DFT results

Measurements on Cs2ZnBr4 (Pnma) find a volume of 38.24 Å³/atom (diffraction). At the r2SCAN+rVV10 level, Cs2ZnBr4 (cesium zinc bromide) (Pnma, no. 62) shows a volume of 36.8 Å³/atom.
According to r²SCAN, Nb3CP (Cmcm) has a volume of 14.1 Å³/atom.
According to HSE06+D3, CaCuTeI (P-3m1, no. 164) has a volume of 28.1 Å³/atom.
In the lab, KSnF3 (P-1) shows a volume of 19.00 Å³/atom (293 K, diffraction). According to PBEsol, KSnF3 (R3c) has a volume of 19.2 Å³/atom.
At the r²SCAN level, PbSn(BO3)2 (R-3, no. 148) shows a volume of 12.1 Å³/atom.
Measurements on HoSb (Fm-3m) find a volume of 28.79 Å³/atom (diffraction). At the r2SCAN+rVV10 level, rock-salt HoSb shows a volume of 28.9 Å³/atom.
At the r2SCAN+rVV10 level, MgSe2O5 (Pbcn, no. 60) shows a volume of 13.2 Å³/atom.
At the r²SCAN level, LiTc3Pd2 intermetallic (P-6m2, no. 187) shows a volume of 14.2 Å³/atom.
At the PBEsol level, CuZr3Te6 (copper zirconium telluride) (P21/m, no. 11) shows a volume of 27.2 Å³/atom.
According to r²SCAN, Ti3Pd8In5 intermetallic (Pm-3m, no. 221) has a volume of 16.7 Å³/atom.
According to r2SCAN+rVV10, Si2P4O3F2 (P-1, no. 2) has a volume of 17.1 Å³/atom.
Experiment gives KSnAs (P63mc) a volume of 31.21 Å³/atom (diffraction). At the r2SCAN+rVV10 level, KSnAs (potassium tin arsenide) (P63mc, no. 186) shows a volume of 31.0 Å³/atom.
Measurements on InS (Pnnm) find a volume of 23.29 Å³/atom (diffraction). According to HSE06, InS (Cmc21) has a volume of 29.9 Å³/atom.
In the lab, CsSnF3 (P21/c) shows a volume of 22.72 Å³/atom (296 K, diffraction). According to r²SCAN, CsSnF3 (cesium tin fluoride) (R3m, no. 160) has a volume of 22.9 Å³/atom.
According to r²SCAN, ZrNiPt2 intermetallic (P4/mmm, no. 123) has a volume of 15.2 Å³/atom.
According to r²SCAN, CeThO4 (I41/amd) has a volume of 14.0 Å³/atom.